Simulation summary

At the PBEsol+DMFT level, Ca2MgNi2 (space group Immm) shows a max. long-lived d moment (PM state) of 0.032 μ_B, a maximum short-time (τ = 0) d-shell moment of 0.869 μ_B and a mass enhancement m*/m of 1.154. At the r2SCAN meta-GGA level, CaCP2 (space group R-3m) shows a crystal density of 1.751 g cm⁻³, a mean NN distance of 1.966 angstrom, an a of 4.600 angstrom, a c lattice constant of 17.70 angstrom and an average distance from the P site to its first coordination shell of 1.633 angstrom. According to DD-PBE0, RbMgSb (space group P4/nmm) (1 GPa) has a calculated VBM–CBM gap of 1.85 eV. At the DFT-LDA level, zinc-blende gallium nitride (space group F-43m) shows an atomic volume of 11.0 Å³/atom. Experimentally, GaN (P63mc) has a volume of 11.52 Å³/atom (diffraction). At the HSE06 hybrid DFT level, Hf2MoFe (space group Fm-3m) shows a Poisson's ratio (Voigt–Reuss–Hill average) of 0.327, an aggregate compressional wave velocity VP of 4.461 km/s, a transverse sound velocity vt of the polycrystalline aggregate of 2.260 km/s and a Debye temperature ΘD from the average sound velocity of 294.7 K. According to PET-OMat-S (machine-learned potential), Sc3Pd2Zn (space group P4/mmm) (remark: without LO-TO splitting) has a top zone-centre optical mode of 243 cm^-1. According to DFT-LDA, ordered Sn0.5Ge0.5 (space group P-6m2) (ε = +1.5% along [0001], all other strain components zero) has a calculated VBM–CBM gap of 0.00 eV. At the DFT (PBEsol) level, Cr7Ge (space group Pm-3) (+1% biaxial strain parallel to (001)) shows a lowest ω_opt(Γ) (< 0 if imaginary) of 156.2 cm^-1.